HgTiO3 (R3c); r2SCAN with independent particles and HSE06's gap, where absorption reaches 1 per μm; threshold energy hν for an absorption coefficient of 1 per micron 3.55 eV
GaBrCl (C2/m); the Bethe-Salpeter equation (on r2SCAN's bands); lowest singlet exciton binding energy from the Bethe–Salpeter equation 0.793 eV; energy of the first bright exciton relative to the lowest singlet exciton 0.000 meV; total oscillator strength of the lowest bright exciton 3.42 per nm³; polarization-maximized oscillator strength of the lowest bright excitonic transition 10.3 per nm³; exciton singlet–triplet splitting 450.8 meV
LiNiSb (P-43m); r2SCAN, from the optical spectrum; free-carrier plasma energy 3.92 eV
Nb2Be (I4/mcm); linear response in PBEsol; electron-phonon coupling strength 0.59
orthorhombic SiSe2; DFT-HSE06; computed direct band gap 2.86 eV
BeNF7 (Cmc21), element: Be, hole: whole; r2SCAN, with a whole hole; first-inflection energy of the beryllium K absorption edge with a full 1s core hole 118.4 eV; position of the first Be K-edge XANES peak (full core hole) 118.9 eV; absorption cross-section at the first Be K-edge peak with a full core hole 18.74 Mb; position of the most intense feature in the beryllium K-edge spectrum calculated with a full 1s hole 118.9 eV
MgZrF6 (Fm-3m), temperature: 300; PET-MAD, anharmonic (SCPH), static frequency at 300 K, on a structure that the potential relaxed and DFT didn't; static frequency of the lowest Γ-point optical phonon at room temperature from SCPH with a machine-learned potential 20 cm⁻¹
perovskite-type Sc3InB; DFT-r2SCAN; formation energy -0.49 eV per atom
Ca2ZnP2 (Cmc21); DFT-r2SCAN; ion-clamped dielectric constant 8.39; frequency of the softest optical mode at the Brillouin-zone center 98 cm⁻¹; max. Gamma-point phonon frequency (incl. LO/TO splitting) 353 cm⁻¹
Th2Si(P2O7)3 (P21); DFT-r2SCAN; atomic volume 13.8 A^3/atom
CsBr2Cl (Pmn21); r2SCAN+rVV10; ρ_calc 3.78 g/cc; energy above the lowest-energy combination of other phases 18 meV per atom; cohesive energy E_c 2.47 eV per atom
K2PtSn2 (Cmmm); r2SCAN+rVV10; computed bandgap energy 0.00 eV
Sc2Rh4IrP2 (P4/mmm); DFT-PBEsol; net spin moment 0.00 Bohr magnetons per atom
D023 TiAl3 (I4/mmm); isotropic Eliashberg theory in r2SCAN; superconducting critical temperature T_c (isotropic Migdal–Eliashberg, r2SCAN) 0.0 K
Ge3Se2Br2 (P21); DFT-HSE06; computed direct band gap 1.50 eV
NaAuSi (Imm2); DFT-r2SCAN; ρ_calc 7.25 g/cc; cohesive energy E_c 3.36 eV per atom; electronic DOS g(E_F) 0.25 per eV per atom
Pb2SiSe4 (P2/c); DFT-r2SCAN; effective mass of electrons 0.90 m₀
WO2Cl2 (Imm2); r2SCAN+D4; computed Kane energy at the minimum direct band gap 1.24 eV
YNiSb2 (P4/nmm); r2SCAN+rVV10; fraction of incident solar radiation absorbed by a flat surface 39 %; LSPR quality factor −ε′/ε″ (λ = 633 nm) 0.17; reflectance at 633 nm 48 %
hexagonal LiSrPO4; r2SCAN+rVV10; net spin moment 0.00 Bohr magnetons per atom
Zr2TiTc2 (I4/mmm); linear response in PBEsol; electron-phonon coupling strength 0.95
LiAgF4 (Ibam); DFT-r2SCAN; atomic volume 12.0 A^3/atom
NaCa2N (P63/mmc); DFT-r2SCAN; atomic volume 26.8 A^3/atom
Na5Bi2H (Amm2); r2SCAN with spin-orbit coupling; r²SCAN bandgap E_g with SOC 0.00 eV; topological bandgap E_g from r2SCAN 0.00 eV
Zr3Ni3Sb4 (I-43d); r2SCAN+rVV10; atomic volume 18.6 A^3/atom [experimental value: volume 18.60 Å³/atom (295 K, diffraction)]
TbMnN2 (P4/mmm); DFT-r2SCAN; formation energy -1.18 eV per atom
AgIF4 (I4/mcm); r2SCAN+D4; ρ_calc 5.27 g/cc; energy above the lowest-energy combination of other phases 76 meV per atom
TlI3 (C2/m); r2SCAN+rVV10; atomic volume 41.7 A^3/atom
Th5P6 (C2/m); DFT-r2SCAN; formation energy -1.51 eV per atom
Th2(CN2)N2 (Immm); DFT-r2SCAN; net spin moment 0.00 Bohr magnetons per atom
Ac4Pd11Cu (I4/mmm); DFT-r2SCAN; net spin moment 0.00 Bohr magnetons per atom
YAgS2 (I41md); DFT-HSE06; computed direct band gap 3.25 eV